formula & space group & system & theory & cell volume per atom [Å^3/atom] & experiment \\
\hline
InGeSbS & P3m1 & - & r2SCAN+D3(BJ) & 28 & - \\
trigonal Al$_{3}$CuPt$_{2}$ & P$\bar{3}$m1 & - & TM & 14 & - \\
Hf3TaIn8 & I4/mmm & - & HSE03 & 23 & - \\
tetragonal Al$_{4}$AsS$_{3}$ & I4/mmm & - & DFT (r2SCAN) & 17 & - \\
SOCl2 & P21/m & at 1 GPa & rVV10 & 22 & - \\
monoclinic WTe$_{2}$ & C2/m & - & rev-vdW-DF2 & 26 & - \\
hexagonal TaP & P$\bar{6}$2m & - & DFT (r2SCAN) & 18 & - \\
Sr5CaAg4Li2 & C2/m & - & DFT (PBEsol) & 29 & - \\
monoclinic Sc$_{2}$Si$_{2}$O$_{7}$ & P2$_{1}$/c & - & SevenNet-0 (machine-learned potential) & 12 & Sc2Si2O7 (C2/m): volume 11.47 Å³/atom (diffraction) \\
Cs2SeF2BrCl3 & Fmm2 & - & r2SCAN+D3(BJ)-ATM & 29 & - \\
cubic AlFeMnW & F$\bar{4}$3m & +2% biaxial strain in the (001) plane & DFT (PBEsol) & 13 & - \\
trigonal SnPb$_{2}$Se$_{2}$Te & P3m1 & - & DFT-LDA & 28 & - \\